Simulation summary

According to PET-OMat-S (machine-learned potential), W₂C (Pbcn) (+1.6% strain applied along the [001] axis) has a lowest zone-center optical phonon frequency (negative if imaginary) of 100.0 cm^-1. According to SCAN, MgZnHF₃ (Cmcm) (remark: doubtful: it includes the strain energy of another functional's geometry) has a formation energy of -2.38 eV/atom. At the PBEsol level, PbSiF₆ (R-3) (ε_biax = -1% in the (10-10) plane) shows a strain energy of 0.492 meV atom⁻¹ and a half-trace of the in-plane stress tensor (compression negative) of -0.532 GPa. At the mBJ level, Al₂InGaO₆ (P-3m1) shows a hole eff. mass (directional harmonic avg.) of 1.703 m_e. At the RPBE level, Ca2CdNiO6 (P4/mmm) (on the lattice of Ca2MnNiO6) shows a net spin moment of 0.08 μB/atom. According to PBE, YAl2GaN4 (Cmmm) (+4.5% biaxial strain in the (010) plane) has a mean atomic volume of 11.0 A^3/atom. According to PBEsol, NbZrTi₂O₈ (P-4m2) has a mean atomic volume of 10.2 A^3/atom. According to LDA, VSn₄S₉Se (P3m1) has a net spin moment of 0.07 μB/atom. According to PBEsol, Pb2HfRuO6 (Fm-3m) (+2.25% uniaxial strain along [110]) has a calculated density of 10.08 g/cm3, an average nearest-neighbour interatomic distance of 2.139 Å, a shortest center-to-vertex distance in the Ru coordination polyhedron of 1.958 Å, a maximum distance from Ru to its first-shell neighbors of 1.973 Å and a ⟨ε⊥⟩ of -0.717 %. According to PBE, PtCoSi (F-43m) has a calculated density of 11.13 g/cm3, an average nearest-neighbour interatomic distance of 2.391 Å, a unit-cell parameter a of 5.522 Å and an average of the 4 shortest interatomic distances from the Co site of 2.391 Å. According to LDA, CuAu-ordered AlGaN2 (P-4m2) (remark: without LO-TO splitting) has a top zone-centre optical mode of 705 cm^-1. According to PBEsol, RuCo₄Ni₂ (Cm) (ε_biax = -1.6% in the (010) plane) has a mean density of states in a window of roughly ±0.2 eV centred on EF of 1.346 states/eV per atom, a spin polarization around the Fermi energy of -25.17 %, a maximum atom-resolved spin moment of 1.499 μ_B and a half-trace of the in-plane stress tensor (compression negative) of -7.268 GPa. At the PBEsol level, A-type Y₂O₃ (P-3m1) ([11-20]–[0001] shear strain: +1.5%) shows a lowest zone-center optical phonon frequency (negative if imaginary) of 139.7 cm^-1 and a relative permittivity εr (electronic contribution, averaged over directions) of 4.503. Measurements on unstrained Y2O3 (Ia-3) find an electronic permittivity of 3.7 (from n squared). At the GW (G0W0@PBEsol) level, CdTe shows a computed band-gap energy of 1.38 eV. In experiments on it, the band gap is 1.4 eV (p-type electrode). According to PBE+D3(BJ), GaB₃N₃As (Cm) has an average of the 3 shortest interatomic distances from the As site of 1.907 Å. According to PET-MAD-S 1.6 (machine-learned potential), LaWAs₃ (R-3c) has a formation energy of -0.51 eV/atom. According to vdW-DF-C09, NbReS₂Se₂ (P3m1) (remark: doubtful: it includes the strain energy of another functional's geometry) has a formation energy of -0.73 eV/atom. At the MACE-MPA-0 (machine-learned potential) level, Al₈C₃Si₃ (Cm) shows a shear modulus (VRH average) of 27.77 GPa and a VRH-averaged elastic modulus E of 76.31 GPa. At the PBE level, 4H-SiC (P63mc) (+3.6% biaxial strain in the (0001) plane, other dimensions held) shows a lowest zone-center optical phonon frequency (negative if imaginary) of 189.8 cm^-1 and a relative permittivity εr (electronic contribution, averaged over directions) of 7.326. Experiment gives unstrained SiC (4-layer polytype, P63mc) an electronic permittivity of 6.78 (along c, fit to measured refractive indices). According to LDA, Ti3TaCo12 (R-3m) (+2.4% biaxial strain in the (0001) plane, other dimensions held) has a mean density of states in a window of roughly ±0.4 eV centred on EF of 1.281 states/eV per atom, a strain energy of 22.32 meV atom⁻¹ and a half-trace of the in-plane stress tensor (compression negative) of 14.10 GPa. At the MACE-MPA-0 (machine-learned potential) level, Cs₂LiBiBr₆ (Fm-3m) (+1% strain along [111], no Poisson relaxation) shows a strain energy of 0.287 meV atom⁻¹ and a tension-positive uniaxial stress of 0.247 GPa. According to PET-OMAD-S (machine-learned potential), LaIn₃Si₂ (P6/mmm) has an incompressibility of 58 GPa. According to PBE, Cu₂NiSn (Amm2) (ε_biax = +1% in the (001) plane) has a mean density of states in a window of roughly ±0.2 eV centred on EF of 0.431 states/eV per atom. At the PBEsol level, Al₂PCl (R-3m) shows a formation energy of -0.34 eV/atom.